DFT (LDA) predicts that PbCu2Zr [P63/mmc] has a density of states within about 0.2 eV of the Fermi energy of 0.288 states/eV per atom.
PBEsol+DMFT gives FeCoCd [P63/mmc] a largest long-lived d-shell local moment in the paramagnetic state of 2.551 Bohr magnetons and a max. instantaneous d moment of 2.727 Bohr magnetons.
DFT-HSE06 predicts that Fe2SrBa3O9 [P-3m1] (remark: doubtful: it includes the strain energy of another functional's geometry) has a formation energy per atom of -2.01 eV/atom.
PET-OMat-S (machine-learned potential) predicts that PbMoF6 [I4/m] has a volume of 21.7 A^3/atom.
PBEsol+DMFT predicts that Co3PtFe2Re4 [P4mm] has a largest long-lived d-shell local moment in the paramagnetic state of 1.635 Bohr magnetons and a max. instantaneous d moment of 2.209 Bohr magnetons.
DFT (LDA) predicts that POF [P21] (+3.6% uniaxial strain along [001], other dimensions held) (remark: doubtful) has a directionally averaged hole effective mass (harmonic mean) of 1.303 m0.
PET-OMat-S (machine-learned potential) gives ordered In0.4Ga0.6As0.2Sb0.8 [R3m] an elastic tensor component C44 of 20.74 GPa, a polycrystalline Poisson's ratio ν (Hill average) of 0.264, an empirical-model Hv of 3.532 GPa, a longitudinal acoustic velocity (polycrystalline average) of 3.699 km/s, a transverse sound velocity vt of the polycrystalline aggregate of 2.096 km/s and an elastic Debye temperature θD of 220.4 K.
DFT (LDA) predicts that CuPd2Pt [P4/mmm] has a density of states within about 0.2 eV of the Fermi energy of 0.912 states/eV per atom, a ⟨vF⟩ of 4.086 10⁵ m/s, a Hill-averaged shear modulus GH of 70.84 GPa, an aggregate Young's modulus Y (VRH) of 193.3 GPa, an elastic tensor component C11 of 293.2 GPa and an elastic tensor component C12 of 197.4 GPa.
DFT-PBEsol predicts that PtNiSi2 [Pmc21] has an elastic Debye temperature θD of 430.5 K.
PBEsol+DMFT gives GaFeMn6N2 [Fm-3m] a largest long-lived d-shell local moment in the paramagnetic state of 1.678 Bohr magnetons, a max. instantaneous d moment of 2.402 Bohr magnetons and a m*/m_band of 2.396.
PET-OMat-S (machine-learned potential) predicts that La4GeAsSe2 [P2/m] has a formation energy per atom of -1.66 eV/atom.
PBEsol+SOC gives W2PtAl3 [R-3m] a density of states within about 0.2 eV of the Fermi energy of 0.532 states/eV per atom.
DFT (LDA) predicts that ordered IrGa0.2Al0.8 [P4/mmm] has a density of states within about 0.2 eV of the Fermi energy of 0.361 states/eV per atom.
PBE0@PBE gives WTeO6 [P6/mmm] a calculated Eg^dir of 2.573 eV.
DFT-HSE06 gives AlCu2BS4 [P1] a median energy of optical transitions of 7.261 eV and an E − E(I-4 ordering) of 72.46 meV atom⁻¹.
When Fe2MnSi (Fm-3m) is measured, the saturation moment per atom is 0.55 μB (polycrystal, 3 K, vibrating sample magnetometry). optPBE-vdW gives Fe2MnSi [P42/mmc] a total magnetic moment per atom of 0.75 μ_B/atom.
DFT-r2SCAN predicts that Cd2HfTiO6 [R3] (-1.5% uniaxial strain along [0001]) has an average electron effective mass of 1.08 m0.
LAK predicts that Ag3Rb2CsAs2 [R-3m] (-1.5% biaxial strain in the (0001) plane) has a calculated Eg^dir of 1.682 eV.
DFT-r2SCAN gives Ti3VC3 [Cmcm] a density of states within about 0.4 eV of the Fermi energy of 0.426 states/eV per atom, a Hill-averaged shear modulus GH of 135.0 GPa, an aggregate Young's modulus Y (VRH) of 335.2 GPa, a polycrystalline Poisson's ratio ν (Hill average) of 0.241, a longitudinal acoustic velocity (polycrystalline average) of 8.980 km/s and a transverse sound velocity vt of the polycrystalline aggregate of 5.243 km/s.
AM05 predicts that ScAgGa [P-6m2] has a reflectance at 589 nm of 48.18 %, an optical constant n at 589 nm of 2.221, an Im(ñ) at 589 nm of 2.602, an optical constant n at 193 nm of 1.091 and an Im(ñ) at 193 nm of 2.009.
DFT-PBEsol gives B7As3Sb4 [R3] (-1.2% biaxial strain in the (0001) plane) an average electron effective mass of 0.30 m0.
DFT-r2SCAN gives AuNaRb2H6 [I4/mmm] a formation energy per atom of -0.19 eV/atom.
r2SCAN+SOC gives Pb3Ru7 [C2/m] a density of states within about 0.2 eV of the Fermi energy of 1.162 states/eV per atom.
DFT-r2SCAN predicts that MoTa3N2 [P3m1] has a calculated bandgap of 0.00 eV.
revTPSS gives AlFeCo [I4mm] a volume of 11.5 A^3/atom.
DFT-r2SCAN predicts that Mo13Cu3 [Amm2] (+2.25% shear strain between [100] and [001]) has a density of states within about 0.4 eV of the Fermi energy of 0.769 states/eV per atom, an elastic strain energy of 2.428 meV atom⁻¹ and a shearing stress of 2.307 GPa.
DFT-PBEsol gives NiMn4Nb5 [P4/mmm] a density of states within about 0.2 eV of the Fermi energy of 0.679 states/eV per atom.
DFT-r2SCAN predicts that B5PBi2Sb2 [I-4m2] has a length of lattice vector a of 3.671 Å, a lattice constant c of 26.18 Å, a volumetric mass density of 7.025 g/cm3 and a mean nearest-neighbour distance of 2.230 Å.
DFT-PBEsol gives CuPd2Sc3 [P-3m1] a volume of 17.2 A^3/atom.
PBEsol+DMFT predicts that PbRhHfLi [F-43m] has a largest long-lived d-shell local moment in the paramagnetic state of 0.016 Bohr magnetons and a max. instantaneous d moment of 1.183 Bohr magnetons.
DFT-r2SCAN gives CdPt3Sr2Sb4 [P-4m2] a calculated bandgap of 0.00 eV.
DFT-r2SCAN gives CdPb2Sn3Te5Se [Cm] a ⟨d⟩ from the Cd site to its 6 NNs of 3.153 Å.